Simulation summary

Task: estimate the DFT-r2SCAN result for barium yttrium oxide (BaY2O4) (Cmcm, orthorhombic).
Answer: lowest zone-center optical phonon frequency (negative if imaginary) 58.79 cm-1, direction-averaged lattice contribution to the thermal conductivity at 300 K 7.151 W/m-K and κ_l,avg (300 K, no isotope scattering) 7.172 W/m-K
In the lab, BaY2O4 (Pnma) shows a thermal conductivity of 3.9 W/(m K) (polycrystal, 88% dense, 298 K, laser flash with Neumann-Kopp heat capacity).

Task: estimate the DFT-r2SCAN result for InGa3P2Sb2 (P3m1, trigonal) (-1.5% biaxial strain in the (0001) plane).
Answer: lowest zone-center optical phonon frequency (negative if imaginary) 39.47 cm-1

Task: estimate the DFT-HSE06 result for NbAgCo3Ni (R3m, rhombohedral) (remark: doubtful: the cells may be in different spin or electronic states, so their differences needn't come from the stated change).
Answer: lowest zone-center optical phonon frequency (negative if imaginary) 125.9 cm-1

Task: estimate the PET-OMAD-S (machine-learned potential) result for Nb3Cu (Pm-3n).
Answer: lowest zone-center optical phonon frequency (negative if imaginary) 69.25 cm-1

Q: What does EAM (force field) give for Ag2Au (I4/mmm, tetragonal) (on the lattice of Pd2Au)?
A: The lowest zone-center optical phonon frequency (negative if imaginary) is 106.3 cm-1.

Task: estimate the DFT-HSE06 result for WZnAl2 (I-4m2, tetragonal) (at 10 GPa).
Answer: lowest zone-center optical phonon frequency (negative if imaginary) 155.1 cm-1

Q: What does DFT-r2SCAN give for SrB2PtO6 (R-3, rhombohedral) (at 8 GPa)?
A: The lowest zone-center optical phonon frequency (negative if imaginary) is 129.2 cm-1, the relative permittivity ε_r (electronic contribution, averaged over directions) is 4.095, the orientationally averaged refractive index in the long-wavelength limit is 2.023 and the birefringence Δn (n_e − n_o) is -0.339.

Task: estimate the DFT-PBEsol result for MoRu2Si (P4/mmm, tetragonal).
Answer: lowest zone-center optical phonon frequency (negative if imaginary) 141.8 cm-1

Task: estimate the DFT-HSE06 result for PdZn2 (Fm-3m) (on the lattice of PdAl2).
Answer: lowest zone-center optical phonon frequency (negative if imaginary) 154.2 cm-1

Q: What does DFT-PBEsol give for Na3HgF6 (R3, rhombohedral) (at 4 GPa)?
A: The lowest zone-center optical phonon frequency (negative if imaginary) is 75.51 cm-1.

Q: What does PET-OMat-S (machine-learned potential) give for La3AuN3 (P4/mmm, tetragonal)?
A: The lowest zone-center optical phonon frequency (negative if imaginary) is 81.61 cm-1.

Q: What does DFT-r2SCAN give for NiSiGe (Pmn2_1, orthorhombic) (on the lattice of PtSiGe)?
A: The lowest zone-center optical phonon frequency (negative if imaginary) is 68.49 cm-1.